With r2SCAN+rVV10, we obtain for Cd3ZnTe4 [P63mc] a formation energy of -0.51 eV per atom.
Calculations on Cu2O [Ima2] with r2SCAN+U+rVV10 yield an atomic volume of 12.7 Å^3/atom. Experimentally, Cu2O (Pn-3m) has a volume of 12.97 Å³/atom (diffraction).